First-principles data

Cd5S3Te2 (Cm), P substituting for S (site 2 of 3), 1 in 9 by r²SCAN => unit-cell parameter a 7.480 Å, lattice constant b 4.327 Å, c 18.11 Å, average bond length at the dopant site (4 nearest neighbors) 2.516 Å, volumetric strain based on volume per atom -0.179 %
Nb3V2N5 (P-6m2), O substituting for N (next to 3 Nb and 3 V), 1 in 20 by r²SCAN => unit-cell parameter a 2.878 Å, c 13.93 Å, average bond length at the dopant site (6 nearest neighbors) 2.185 Å, volumetric strain based on volume per atom 0.129 %
zinc-blende GaP (F-43m), substitutional Cu on the Ga site (CuGa), site fraction 1/27 by r²SCAN => unit-cell parameter a 5.442 Å, average bond length at the dopant site (4 nearest neighbors) 2.284 Å, volumetric strain based on volume per atom -0.567 %
2H-WSe2, substitutional Sb on the Se site (SbSe), site fraction 1/16 by r2SCAN+rVV10 => unit-cell parameter a 3.310 Å, c 13.26 Å, average bond length at the dopant site (3 nearest neighbors) 2.749 Å, volumetric strain based on volume per atom 1.424 %
BeCu2Br4 (I-42m) by HSE => unit-cell parameter a 5.784 Å, c 10.38 Å, theoretical density 4.356 g/cc, mean nearest-neighbour (NN) spacing 2.274 Å, shortest interatomic distance 2.190 Å
HfTa3WC5 (I4mm) by r²SCAN => unit-cell parameter a 3.165 Å, c 22.34 Å, theoretical density 14.32 g/cc, mean nearest-neighbour (NN) spacing 2.209 Å, shortest interatomic distance 2.192 Å
Ca2RuAgO6 (R3), K substituting for Ca (site 1 of 2), 1 in 14 by r²SCAN => unit-cell parameter a 5.634 Å, c 13.77 Å, average bond length at the dopant site (6 nearest neighbors) 2.682 Å, volumetric strain based on volume per atom 0.576 %
RbAg3Se2 (C2/m) by HSE => unit-cell parameter a 16.82 Å, lattice constant b 4.449 Å, c 9.062 Å, theoretical density 6.096 g/cc, mean nearest-neighbour (NN) spacing 2.773 Å, lattice angle β of the conventional cell 114.3 deg [measured: a = 16.654, b = 4.407, c = 8.854 Å (diffraction, on the paper's own axes)]